First-principles data

r2SCAN+U gives lithium ditungstate [P-1, triclinic] a formation energy of -2.31 eV/atom.

r2SCAN predicts that half-Heusler ZrPdGe has a net spin moment of 0.00 μB/atom.

r2SCAN predicts that zinc-blende gallium arsenide [F-43m, cubic] has a calculated minimum direct band gap of 0.96 eV. Measurements on it find a band gap of 1.43 eV (zincblende).

HSE06 predicts that Cu2SnSeS2 [Cmc2_1, orthorhombic] has a calculated minimum direct band gap of 0.61 eV and a calculated band gap including spin-orbit coupling of 0.61 eV.

r2SCAN predicts that the (20-23) surface of hexagonal Mg2Ni [P6222] (no spin) has a specific surface energy of 1.20 J m-2.

the RPA on the volume (on PBEsol's orbitals) gives ilmenite sodium antimonate [R-3, rhombohedral] a V_0 (RPA) of 12.98 Å³/atom. When it is measured, the volume is 12.92 Å³/atom (diffraction).

r2SCAN gives the (10-11) surface plane of Cu2ZrSn [P6_3/mmc, hexagonal] a workfunction of 4.09 eV.

r2SCAN+rVV10 gives diarsenic tetraiodide [P-1, triclinic] a calculated density of 4.76 g cm⁻³, a signed distance to the hull of all other phases (positive above) of 15 meV atom⁻¹ and an E_coh of 2.13 eV/atom.

r2SCAN predicts that inverse perovskite Ti3InN has a formation energy of -0.98 eV/atom.

r2SCAN gives HfO2 [P42/nmc] a V/N of 11.1 Å³/atom. As measured, HfO2 (P21/c) has a volume of 11.53 Å³/atom (diffraction).

r2SCAN+rVV10 gives the (0 0 1) surface plane of Ca3NBr3 [P2_1/m, monoclinic] a valence band maximum below the vacuum level of 5.74 eV.

r2SCAN gives Mg15Si [P-6m2, hexagonal] a rigidity modulus of 18 GPa and a tensile modulus of 48 GPa.